crystal & symmetry & case & functional & remark & cell volume per atom [Å³/atom] & experiment \\
\hline
B1 SiC & - & - & r2SCAN & - & 8.3 & SiC (R3m): volume = 10.36 Å³/atom (diffraction) \\
ordered AlP$_{0.25}$As$_{0.75}$ & #156 & - & LDA & - & 21.8 & - \\
PbCdTe2 & R-3m & - & PET-MAD-S 1.6 (machine-learned potential) & - & 31.5 & - \\
ordered Ge$_{0.75}$Si$_{0.25}$O$_2$ & #12 & - & PET-OMat-S+D3(BJ) (machine-learned potential) & - & 9.1 & - \\
Si2GeSn & P-4m2 & +2.4% biaxial strain in the (001) plane & PET-OMat-S (machine-learned potential) & - & 25.6 & - \\
AgCu$_5$Sb$_2$ & #38 & - & PBEsol & doubtful: it relaxed to a cell whose proportions differ from the given one's by over 8% & 15.1 & - \\
Ta3VSe10 & Amm2 & at 1.5 GPa & r2SCAN & - & 30.6 & - \\
antifluorite K$_2$Te & - & at 3 GPa & PBEsol & - & 38.1 & K2Te (Fm-3m) at ambient pressure: volume = 45.15 Å³/atom (diffraction) \\
ordered Cd$_{0.4}$Zn$_{0.6}$O & #160 & +1.5% biaxial strain in the (10-10) plane & CHGNet 0.3.0+D3(BJ) (machine-learned potential) & - & 14.0 & - \\
ordered Zn$_2$Ge$_{0.5}$Si$_{0.5}$O$_4$ & #82 & - & rigid-ion Morse (force field) & - & 11.7 & - \\
Ba4PbTi5O15 & P4/mmm & -1.5% uniaxial strain along [110] & PBE & - & 12.8 & - \\
ordered AlSb$_{0.75}$As$_{0.25}$ & #215 & - & PBE & - & 28.5 & - \\
ordered Al$_{0.75}$Ga$_{0.25}$P & #215 & - & PET-OMat-S (machine-learned potential) & - & 20.9 & - \\
SnGeO4 & P21/c & +1% biaxial strain in the (001) plane & PBEsol & - & 10.9 & - \\
SnTe2 & P-3m1 & - & PBE+D3(BJ) & - & 30.3 & - \\
shandite Co$_3$Sn$_2$S$_2$ & - & spins alternating (0001) planes & vdW-DF-cx & - & 15.2 & Co3Sn2S2 (R-3m): volume = 15.54 Å³/atom (diffraction) \\
NbTiCSi & #123 & at 1.5 GPa & PBE & - & 13.6 & - \\
Sn3Si & P-4m2 & -3% biaxial strain in the (100) plane & GFN1-xTB (tight binding) & - & 29.8 & - \\
ordered Ge$_{0.5}$Si$_{2.5}$N$_4$ & #6 & +2% biaxial strain in the (001) plane & PET-OMat-S (machine-learned potential) & - & 11.2 & - \\
MnSe$_2$ & #205 & spins ferromagnetic & SCAN & doubtful & 20.1 & - \\
LiAuSe & P63/mmc & - & PBEsol & - & 19.4 & - \\
Rb$_3$ScCl$_6$ & #225 & - & PET-OMat-S (machine-learned potential) & - & 35.1 & volume = 30.52 Å³/atom (293 K, diffraction) \\
CaAgP & #189 & +1% uniaxial strain along [0001] & PBE & - & 20.3 & unstrained CaAgP (P-62m): volume = 19.93 Å³/atom (diffraction) \\
Ca$_2$ScVO$_6$ & #87 & -1% biaxial strain in the (001) plane & PBE & - & 11.6 & - \\
ordered CaCd$_{0.5}$Zn$_{0.5}$O$_2$ & #8 & - & PBE & - & 15.6 & - \\
Pb$_2$SnTiO$_6$ & #87 & - & r2SCAN & - & 12.9 & - \\
ordered In$_{0.5}$Ga$_{0.5}$P$_{0.5}$As$_{0.5}$ & #115 & - & GFN1-xTB (tight binding) & - & 24.5 & - \\
K4NaCl5 & C2/m & -2% biaxial strain in the (001) plane & PBE & - & 29.4 & - \\
RuCoNi$_2$Si$_8$ & #166 & +3.6% biaxial strain in the (11-20) plane & PBE & - & 14.1 & - \\
NbMo$_3$ & #65 & - & WC & - & 16.0 & - \\
Nb2RuCu & P4mm & - & PBEsol & - & 15.1 & - \\
Ca$_3$SnI$_8$ & #156 & +0.5% biaxial strain in the (0001) plane & rev-vdW-DF2 & - & 40.5 & - \\